First-principles data

Sr₄NiV₂O₁₀ in I4/mmm by DFT (r2SCAN) → highest spin moment of any atom 1.340 μB
Co₃Cu₂ in C2/m, (100)-plane biaxial strain: +0.8% by DFT (PBE) → net spin moment 1.0 μB per atom
Ta₃Ir₂Co₆Al in Cm by vdW-DF-C09 → electronic density of states near the Fermi level (within about 0.4 eV) 1.124 states/eV per atom
Mg4TeSe3 in R3m, -2% biaxial strain in the (0001) plane by DFT (PBE) → perpendicular strain ε⊥ along the (0001) normal 1.519 %
Hf₂VTiO₈ in P4̄m2 by DFT (PBE) → net spin moment 0.1 μB per atom
Pb₃Zr₂O₇ in I4/mmm by HSE03 → theoretical minimum direct band gap 2.865 eV
ZrSnSe₄ in Cmmm by DFT (r2SCAN) → longest center-to-vertex distance in the Se coordination polyhedron 2.803 Å
NbSTe in P-6m2 by rev-vdW-DF2 → mass density 6.217 g/cm³, average distance from each atom to its closest neighbor 2.652 Å, a-axis length 3.438 Å, cell length c 13.18 Å, ⟨d⟩ from the Nb site to its 6 NNs 2.652 Å
Ba3Pb3V4S16 in C2/m by TPSS (remark: doubtful: it includes the strain energy of another functional's geometry) → E_form -1.0 eV per atom
NbO2, sheet by PET-OMAD-S (machine-learned potential) → lowest Γ-point phonon frequency excluding acoustic modes (imaginary reported as negative) 274.8 1/cm
TaCo in P6̄m2 by DFT (LDA) → net spin moment 0.2 μB per atom
Ti₂CN in P4/mmm, uniaxial [100] strain of -1.6% by DFT (PBEsol) → electronic density of states near the Fermi level (within about 0.2 eV) 0.305 states/eV per atom, average vF 6.165 10⁵ m/s, energy difference ΔE with respect to the unstrained lattice 3.931 meV per atom, uniaxial stress (+ tensile, − compressive) -8.262 GPa
VNbMo2O10 in P4mm by optB88-vdW → highest spin moment of any atom 0.498 μB
ZrWO₅ in P1 by PBE0 (remark: doubtful: it includes the strain energy of another functional's geometry) → energy difference ΔE with respect to the Amm2 ordered configuration -44.70 meV per atom
YSc in P6̄m2, uniaxial [0001] strain of +0.75% by DFT (PBE) → electronic density of states near the Fermi level (within about 0.2 eV) 1.937 states/eV per atom, average vF 2.540 10⁵ m/s
LaB₂ in P6/mmm, (112̄0)-plane biaxial strain: -1.5% by DFT (PBEsol) → electronic density of states near the Fermi level (within about 0.2 eV) 0.530 states/eV per atom, average vF 5.537 10⁵ m/s, direction-averaged in-plane stress σip (positive for tension) -5.082 GPa
rock-salt tin monotelluride by DFT (r2SCAN) → mean atomic volume 32 Å³/atom [measured: volume = 31.45 Å³/atom (diffraction)]
ZrTaWSi₆ in P2 by DFT (PBEsol) → E_form -0.5 eV per atom
InGaSe2Te in R3m, on the lattice of BiGaSe2Te by r2SCAN+D3(BJ) → theoretical E_gap 0.0 eV
orthorhombic tridymite (SiO2) in C2221 by MACE-MPA-0 (machine-learned potential) → mean atomic volume 16 Å³/atom [measured: volume = 15.08 Å³/atom (diffraction)]
PtCo₂NiB₄ in Pm, (100)-plane biaxial strain: -0.5% by DFT (r2SCAN) → longest center-to-vertex distance in the Ni coordination polyhedron 2.217 Å, perpendicular strain ε⊥ along the (100) normal 0.535 %
CaMgF4 in P4/mmm, +2% biaxial strain in the (100) plane by DFT (PBE) → mean atomic volume 12 Å³/atom
InGa₂AlS₆ in R3 by PBEsol+D3(BJ) → hole effective mass (harmonic mean over directions) 0.602 m0
HfMoCN in P3m1, -1.5% biaxial strain in the (0001) plane by WC → theoretical E_gap 0.0 eV